crystal & space group & system & functional & remark & result & expt. \\
\hline
I4 Sr1 & P-1, No. 2 & - & r2SCAN & - & modulus of rigidity 5 GPa; Young's modulus E 13 GPa & - \\
As1 Cr1 Se3 & C2/m, No. 12 & - & r2SCAN+rVV10 & - & calculated density 5.15 g/cc; E_hull (compound itself excluded from the hull) 55 meV/atom; cohesive energy Ec 3.42 eV atom⁻¹ & - \\
Cd2 Te5 Tl5 & C2/m, No. 12 & - & r2SCAN+rVV10 & - & modulus of rigidity 10 GPa; Young's modulus E 27 GPa & - \\
neodymium oxysulfide & P-3m1, No. 164 & - & HSE06 & - & volume per atom 18.5 Å³/atom & volume = 18.31 Å³/atom (diffraction) \\
Ca2ScSbO6 & P21/c & - & r2SCAN & - & electronic contribution to the dielectric constant from r2SCAN 3.89 & - \\
Ca2 In3 Ni4 & Cmce, No. 64 & - & r2SCAN & - & modulus of rigidity 33 GPa; Young's modulus E 88 GPa & - \\
Hf6 O1 & R-3, No. 148 & - & r2SCAN & - & calculated density 13.32 g/cc; E_hull (compound itself excluded from the hull) -21 meV/atom; electronic density of states at the Fermi level N(EF) 0.26 per eV per atom & - \\
F7 O5 V4 & P1, No. 1 & - & HSE06 & without scattering by spins & a-axis lattice thermal conductivity at 300 K (BTE, HSE06) 4.53 W m-1 K-1; b-axis lattice thermal conductivity at 300 K (HSE06, phonon BTE) 4.81 W m-1 K-1; lattice thermal conductivity along the c axis at 300 K (BTE, HSE06) 3.62 W m-1 K-1; directionally averaged lattice thermal conductivity κL of the isotopically pure crystal at 300 K from the HSE06 phonon BTE 4.40 W m-1 K-1; phonon thermal conductivity in the direction of highest conductivity at 300 K from HSE06 Boltzmann transport calculations 5.25 W m-1 K-1 & - \\
Al1 F1 Ge1 Sr1 & P4/nmm, No. 129 & - & r2SCAN & - & calculated density 4.32 g/cc; E_hull (compound itself excluded from the hull) -5 meV/atom; cohesive energy Ec 4.44 eV atom⁻¹; electronic density of states at the Fermi level N(EF) 0.06 per eV per atom & - \\
wurtz-stannite Li2CdGeO4 & - & - & HSE06 & - & calculated direct gap Eg^dir 4.34 eV & - \\
Cu2SnSe2S & Cc & temperature: 300 & Boltzmann equation in r2SCAN & - & average frequency-normalised phonon broadening at 300 K at the r2SCAN level 3.9 %; off-diagonal fraction κOD/κL at 300 K (BTE, r2SCAN) 4.41 % & - \\
CdAlBiTe & R3m & - & PBEsol & - & calculated density 6.00 g/cc; E_hull (compound itself excluded from the hull) 48 meV/atom; electronic density of states at the Fermi level N(EF) 0.00 per eV per atom & - \\